MACE-MPA-0 (machine-learned potential) predicts that Sc₂Se₃ [Immm, no. 71] has a volume of 32.7 Å³ per atom.
PET-OMat-S+D3(BJ) (machine-learned potential) predicts that Ba₃ZrTi₂O₉ [Pmm2, no. 25] (at a pressure of 1.5 GPa) has a volume of 13.6 Å³ per atom.
DFT-PBEsol predicts that ordered In₀.₅Ga₀.₅Te [I4cm, no. 108] has a volume of 28.7 Å³ per atom.
DFT (LDA) predicts that InTlF₆ [R3̄, no. 148] (remark: doubtful: it relaxed to a cell whose proportions differ from the given one's by over 8%) has a volume of 13.7 Å³ per atom.
vdW-DF-C09 gives CuHg2InS4 [Cm] a volume of 22.7 Å³ per atom.
WC predicts that ordered In₀.₄Ga₀.₆As [Imm2, no. 44] has a volume of 25.4 Å³ per atom.
DFT-PBEsol gives BaSn₂Te₃ [P3̄m1, no. 164] (ε_[0001] = -1.2%, uniaxial) a volume of 34.5 Å³ per atom.
In the lab, Cl (Cmce) shows a volume of 28.86 Å³/atom (113 K, diffraction). rev-vdW-DF2 predicts that Cl [C2/m, no. 12] has a volume of 27.0 Å³ per atom.
Experiment gives C28H20N2O4 (C2/c) at ambient pressure a volume of 9.51 Å³/atom (123 K, diffraction). PET-OMat-S+D3(BJ) (machine-learned potential) predicts that C₂₈H₂₀N₂O₄ [C2/c, no. 15] (at a pressure of 1.5 GPa) has a volume of 8.7 Å³ per atom.
DFT-PBEsol gives La₃CeCu₂O₈ [Amm2, no. 38] (at a pressure of 4 GPa) a volume of 13.3 Å³ per atom.
PET-OMat-S+D3(BJ) (machine-learned potential) gives Ga₆TeSe₂S₃ [P3m1, no. 156] a volume of 23.8 Å³ per atom.
DFT-HSE06 predicts that AgGa₃AsPSe₂ [P1, no. 1] has a volume of 23.3 Å³ per atom.
DFT-PBEsol gives AlGaP₂Te₄Se₄ [P1, no. 1] (ε_[100] = -0.5%, uniaxial) a volume of 28.2 Å³ per atom.
MS0 predicts that KInTe [Cmcm, no. 63] has a volume of 37.2 Å³ per atom.
DFT-PBEsol gives Cd₂Pb₂SnSe₅ [I4/mmm, no. 139] (at a pressure of 4 GPa) a volume of 24.1 Å³ per atom.
DFT-r2SCAN predicts that ZrPdSi [Pnma, no. 62] (biaxial ε_∥ = +1.5%, (001) plane) has a volume of 16.7 Å³ per atom.
DFT-PBEsol predicts that Ca2CdSbBi [Cmc21] has a volume of 29.3 Å³ per atom.
Experiment gives Na2O (Fm-3m) a volume of 14.25 Å³/atom (diffraction). r²SCAN+D3(BJ)-ATM predicts that Na2O [Fd-3m] has a volume of 40.5 Å³ per atom.
optPBE-vdW gives CrMnSe₄ [C2/m, no. 12] a volume of 21.2 Å³ per atom.
DFT-PBEsol gives In2Ga2PSb3 [P3m1] (-1.6% biaxial strain in the (0001) plane) a volume of 28.6 Å³ per atom.
DFT-r2SCAN gives Ag₂HgSiSe₃Te [Cm, no. 8] (biaxial ε_∥ = -1.5%, (010) plane) a volume of 26.8 Å³ per atom.
In the lab, unstrained C7H3ClN2O2 (P-1) shows a volume of 12.91 Å³/atom (294 K, diffraction). r²SCAN+rVV10 gives C₇H₃ClN₂O₂ [P1̄, no. 2] (biaxial ε_∥ = +1.5%, (001) plane) a volume of 12.2 Å³ per atom.
Experimentally, C14H12Br4 (P-1) at ambient pressure has a volume of 12.28 Å³/atom (100 K, diffraction). HSE06+D3 gives C₁₄H₁₂Br₄ [P1̄, no. 2] (at a pressure of 1 GPa) a volume of 11.7 Å³ per atom.
DFT-PBEsol predicts that In₇P₃AsSb₃ [Imm2, no. 44] has a volume of 23.7 Å³ per atom.